First-principles data

MgPb3TeS2Se (space group P1), at 1 GPa; HSE06 hybrid DFT; computed band gap: 0.98 eV
Al2B6N5P3 (space group P3m1, #156); DFT (PBEsol); volume: 9.2 Å³ per atom
LuScO3 (space group R-3c, #167); SevenNet-l3i5+D3(BJ) (machine-learned potential); shear modulus (Hill average): 40.73 GPa; Young's modulus (Hill average): 111.2 GPa; elastic constant C11: 253.3 GPa; elastic constant C12: 207.1 GPa; elastic constant C13: 72.43 GPa; elastic constant C33: 147.8 GPa
Bi2GeN2O2 (space group P-3m1); vdW-DF-C09; energy of formation: -0.28 eV per atom
In2AuAgTe4 (space group I-4, #82); PET-OMat-S+D3(BJ) (machine-learned potential); energy of formation: -0.17 eV per atom
Cd3Mg3Se4Te2 (space group P3m1, #156); AM05; volume: 29.6 Å³ per atom
C4N5S3 (space group P-1, #2), uniaxial [010] strain of -2%; DFT-LDA; density of states within about 0.4 eV of the Fermi level: 0.189 states/eV per atom
SnWSSe3 (space group Pm); DFT (PBEsol); computed band gap: 0.00 eV
Na6CdSn2 (space group C2/m), at 6 GPa; PET-OMat-S (machine-learned potential); volume: 23.5 Å³ per atom
V2CAs2 (space group R-3m, #166), biaxially strained by +0.75% in the (0001) plane; PBEsol+DMFT; largest lasting moment of a d shell in the paramagnet: 0.137 μB; largest instantaneous moment of a d shell: 1.779 μB; mass enhancement of the quasiparticles: 1.155
Ag2Au5V (space group I4/mmm, #139); HSE06 hybrid DFT; net moment: 0.32 μB per atom
Pd5Co3 (space group P2/m, #10); DFT (PBEsol) (remark: not the ground state); density of states within about 0.4 eV of the Fermi level: 1.768 states/eV per atom; largest spin moment on one atom: 1.946 μB
SnHgPb2S4 (space group R-3m, #166); HSE06 hybrid DFT; energy of formation: -0.37 eV per atom
RhSnS (space group P21/c); HSE06 hybrid DFT; computed band gap: 0.57 eV
Sn2PbRb2Se4 (space group C2/m, #12); SOGGA11-X; computed smallest direct gap: 2.607 eV
Pb2CaBa3O8 (space group P-3m1, #164); MACE-MPA-0 (machine-learned potential); energy of formation: -2.04 eV per atom
Sn3CGe2 (space group P-4m2); DFT (PBEsol); energy of formation: 0.47 eV per atom
NiPtIr2 (space group P4/mmm, #123); DFT (PBEsol); volume: 13.4 Å³ per atom
SnNi6Sr2 (space group C2/m, #12), uniaxial [100] strain of +1%; DFT (PBEsol); volume: 16.3 Å³ per atom
Bi2ZnS4 (space group P-3m1, #164); rev-vdW-DF2; energy of formation: -0.40 eV per atom
antiperovskite Ba3SnO (space group Pm-3m), +3% biaxial strain in the (001) plane, other dimensions held; r2SCAN meta-GGA; mean distance to the nearest neighbour: 3.004 Å; shortest distance from O to its first shell of neighbours: 2.733 Å; longest distance from O to its first shell of neighbours: 2.815 Å
Au2Ni (space group C2/m, #12), at 16 GPa; r2SCAN meta-GGA; lattice constant a: 9.249 Å; lattice constant b: 2.797 Å; lattice constant c: 7.088 Å; density: 17.81 g/cm³; mean distance to the nearest neighbour: 2.507 Å
Mo5WNb2 (space group Imm2, #44); r²SCAN+rVV10; computed band gap: 0.00 eV
TaLaN2O (space group Fmmm, #69); HSE06 hybrid DFT; volume: 13.0 Å³ per atom
CuInSbSe4 (space group Imma); SevenNet-0 (machine-learned potential); shear modulus (Hill average): 7.25 GPa; Young's modulus (Hill average): 20.77 GPa; Poisson's ratio (Hill average): 0.432; longitudinal speed of sound in a polycrystal: 3.263 km/s; transverse speed of sound in a polycrystal: 1.125 km/s; elastic Debye temperature: 129.3 K
AlRu5Nb2 (space group Pmmm, #47); DFT-LDA (remark: doubtful: it includes the strain energy of another functional's geometry); energy of formation: -0.23 eV per atom
rock salt PuSb, biaxially strained by +1.5% in the (001) plane; HSE06 hybrid DFT; density of states within about 0.2 eV of the Fermi level: 0.168 states/eV per atom; spin polarisation near the Fermi level: 58.05 %; largest spin moment on one atom: 4.828 μB [expt.: PuSb (Fm-3m): ordered moment = 0.75 μB (for Pu, at a low temperature, by neutron diffraction, on a single crystal)]
tetragonal NbYO4, biaxially strained by +2% in the (001) plane; r2SCAN meta-GGA; mean electron mass: 2.20 electron masses
AlCo3Mn5Nb3 (space group P3m1, #156); r2SCAN meta-GGA; energy of formation: 0.01 eV per atom
Sn2In3PdAg2Cu4 (space group Pm, #6), uniaxial [001] strain of +2%; r2SCAN meta-GGA; density of states within about 0.4 eV of the Fermi level: 0.339 states/eV per atom; uniaxial stress, positive in tension: 1.124 GPa
SnCdGePAs (space group P1, #1); r²SCAN+rVV10; density of states within about 0.2 eV of the Fermi level: 0.049 states/eV per atom
Mo2WSe4Te2 (space group P3m1, #156); HSE06 hybrid DFT; computed smallest direct gap: 1.072 eV